When AlFe3Na4O8 (P1, No. 1) is calculated with r²SCAN, the K0 is 79 GPa.
When AgTiF6 (P-1) is calculated with r²SCAN+U+rVV10, the K0 is 32 GPa.
In experiments on CaRbF3 (Pm-3m), the bulk modulus is 50 GPa (295 K, high-pressure neutron powder diffraction). We ran r²SCAN on cubic perovskite CaRbF3 and found that its K0 is 55 GPa.
In experiments on SiC (phase not stated), the bulk modulus is 230.2 GPa (Birch-Murnaghan fit to 68.4 GPa with K0' = 4, diamond anvil cell compression). We ran r²SCAN on 19H-SiC and found that its K0 is 228 GPa.
When CuGd3O6 (Cmc2_1, No. 36) is calculated with r²SCAN+U, the K0 is 134 GPa.
We ran r²SCAN+rVV10 on Zn5TeSe4 (I-4, No. 82) and found that its K0 is 64 GPa.
We ran r²SCAN on GaNi7As2 (I4/mmm, No. 139) and found that its K0 is 181 GPa.
We ran r²SCAN on Cr2AlS4 (Fd-3m, No. 227) and found that its K0 is 89 GPa.
We ran r²SCAN on GaMnSi (I4/mmm, No. 139) and found that its K0 is 153 GPa.
We ran r²SCAN on ZnBeSi2P4 (I-4, No. 82) and found that its K0 is 97 GPa.
We ran r²SCAN on CuNaS2 (Cccm, No. 66) and found that its K0 is 47 GPa.
When CaMnTi8P12O48 (R-3, No. 148) is calculated with r²SCAN+U, the K0 is 88 GPa.
We ran r²SCAN on NiMn3 (P6_3/mmc, No. 194) and found that its K0 is 113 GPa.
We ran r²SCAN on Cu2AgAsS4 (I-42m, No. 121) and found that its K0 is 74 GPa.
We ran r²SCAN on MoNi9Ga2 (P4/mmm) and found that its K0 is 219 GPa.
We ran r²SCAN on Fe5AlSi4 (P4/mmm) and found that its K0 is 258 GPa.
When Ti10CrSb5 (I422) is calculated with r²SCAN, the K0 is 117 GPa.
We ran r²SCAN+U on MnSeO4 (Cmcm, No. 63) and found that its K0 is 62 GPa.
When LaCo3GeC (P6/mmm) (no spin) is calculated with r²SCAN, the K0 is 182 GPa.
When Laves phase Ni3Ti2Si is calculated with r²SCAN, the K0 is 197 GPa.
We ran r²SCAN on Co5Ti4Mg (P4/mmm, No. 123) and found that its K0 is 129 GPa.
When Sr2Bi2Te5 (P-3m1) is calculated with r²SCAN+rVV10, the K0 is 32 GPa.
We ran r²SCAN on MgCaF4 (P2/c, No. 13) and found that its K0 is 76 GPa.
When PbCrO4B (Pnma, No. 62) is calculated with r²SCAN+U, the K0 is 87 GPa.